DFT results

compound	symmetry	system	functional	remark	result	observed
trigonal KLiPtF6	P312, trigonal	-	DFT-HSE06	-	calculated lowest direct bandgap 5.029 eV	-
Ti2PtNiGe2	R3m	+2% uniaxial strain along [0001], other dimensions held	DFT-PBEsol	-	calculated bandgap energy 0.74 eV	-
monoclinic KHI2	C2/c, monoclinic	-	DFT-HSE06	-	calculated lowest direct bandgap 4.996 eV	-
tetragonal TiPt2Ag	I4/mmm, tetragonal	-	LAK	-	density of states within about 0.2 eV of the Fermi energy 0.460 states/eV per atom; mean Fermi speed 4.569 10⁵ m/s	-
tetragonal Sr2MnO2F2	I4/mmm, tetragonal	-	MS-B86bl	not the ground state	net spin moment 0.43 μB per atom	-
tetragonal Ga5N4As	I-4m2, tetragonal	in the Al5N4As lattice	DFT (LDA)	-	density of states within about 0.2 eV of the Fermi energy 0.077 states/eV per atom	-
HfNbV2C4	Pmm2	-	PET-OMAD-S (machine-learned potential)	-	bulk elastic modulus 267 GPa	-
orthorhombic scandium oxysulfide	Immm, orthorhombic	-	DFT (LDA)	-	volume per atom 14.9 Å3/atom	Sc2O2S (P63/mmc): volume = 13.43 Å³/atom (diffraction)
Hg2SeTe	R3m	+4.5% biaxial strain in the (11-20) plane, other dimensions held	PET-OMat-S (machine-learned potential)	-	strain energy per atom 31.79 meV per atom; mean in-plane stress σ_∥ (positive = tensile) 2.962 GPa	-
GdTeF	P4/nmm	-	DFT-r2SCAN	-	Debye temperature Θ_D from the average sound velocity 261.4 K	-
orthorhombic TiVSi2	Immm, orthorhombic	-	DFT-PBEsol	-	density of states within about 0.2 eV of the Fermi energy 0.628 states/eV per atom; mean Fermi speed 4.137 10⁵ m/s; directionally averaged bare plasma frequency 5.039 eV; directionally averaged resistivity–mean free path product 9.824 10⁻¹⁶ Ω m²	-
trigonal Ga3AlSbAs3	P3m1, trigonal	-	optB88-vdW	-	bulk elastic modulus 56 GPa	-
hexagonal YNi2Al3	P6/mmm, hexagonal	in the YPd2Al3 lattice	DFT-PBEsol	without LO-TO splitting	highest Γ-point phonon frequency 439 cm^-1	-
monoclinic SrCa2Ni3Si6	C2/m, monoclinic	-	r2SCAN+rVV10	-	E_f -0.59 eV per atom	-
monoclinic Mg3Zn3Te5Se	Cm, monoclinic	-	r2SCAN+rVV10	-	⟨d⟩ from the Mg site to its 4 NNs 2.770 Å	-
tetragonal CdHfN2	I-42d, tetragonal	-	DFT-PBEsol	-	volume per atom 15.3 Å3/atom	-